{"compound": "Hf2WMo3N6", "space_group": "P3m1", "system": "-1.6% uniaxial strain along [0001]", "method": "vdW-DF2", "D(E) averaged from about 0.4 eV below to about 0.4 eV above E_F [states/eV per atom]": 0.415}
{"compound": "C1 Cr2 N1 Nb2", "space_group": "P4mm", "system": "(001) plane strained biaxially by -2.25%", "method": "r²SCAN", "mean atomic volume [Å^3/atom]": 10.9}
{"compound": "trigonal Se", "space_group": "P3₂21", "method": "LDA", "mean atomic volume [Å^3/atom]": 23.1, "experimental value": "volume = 27.10 Å³/atom (diffraction)"}
{"compound": "tungsten nitride WN", "space_group": "P6₃mc", "system": "relaxed from P63mc", "method": "PBEsol", "ΔE_f [eV atom⁻¹]": -0.40, "experimental value": "WN (phase not stated): formation enthalpy = -24 kJ/mol"}
{"compound": "TaSi3C2Ge2", "space_group": "P3m1", "method": "rev-vdW-DF2", "mass per unit volume [g/cm^3]": 5.986, "nearest-neighbor distance averaged over all atoms [Å]": 2.141, "lattice parameter a [Å]": 3.017, "unit-cell parameter c [Å]": 15.29, "mean radius of the first coordination shell around the tantalum site [Å]": 2.098}
{"compound": "niobium phosphide NbP", "space_group": "F-43m", "method": "PET-OMat-S (machine-learned potential)", "structural energy difference relative to the I41md form [meV atom⁻¹]": 917.6}
{"compound": "Ge1 Ni4 Si3 Zr4", "space_group": "Pm", "system": "with the lattice vectors of Ti₄Ni₄GeSi₃", "method": "r²SCAN", "D(E) averaged from about 0.4 eV below to about 0.4 eV above E_F [states/eV per atom]": 0.367}
{"compound": "GeSi2N4", "space_group": "P21/m", "system": "-3% biaxial strain in the (001) plane", "method": "PBEsol", "m_e* [m₀]": 0.60}
{"compound": "tantalum oxide Ta₂O₅", "space_group": "Cmmm", "system": "under uniaxial strain of +3% in the [100] direction", "method": "GW (G0W0 from PBE)", "theoretical E_g [eV]": 3.20, "experimental value": "unstrained Ta2O5 (phase not stated): band gap = 4.0 eV"}
{"compound": "Nb", "space_group": "Im-3m", "system": "at 2 GPa", "method": "vdW-DF-cx", "mean atomic volume [Å^3/atom]": 17.3, "experimental value": "Nb (Im-3m) at ambient pressure: volume = 18.56 Å³/atom (diffraction)"}
{"compound": "La2O3", "space_group": "P-3m1", "system": "+1.2% biaxial strain in the (10-10) plane", "method": "r2SCAN+D4", "elastic strain energy [meV atom⁻¹]": 1.726, "mean in-plane stress σ_∥ (positive = tensile) [GPa]": 1.388}
{"compound": "indium aluminum sulfide InAlS₃", "space_group": "R-3c", "method": "PBE", "m_e* [m₀]": 0.11}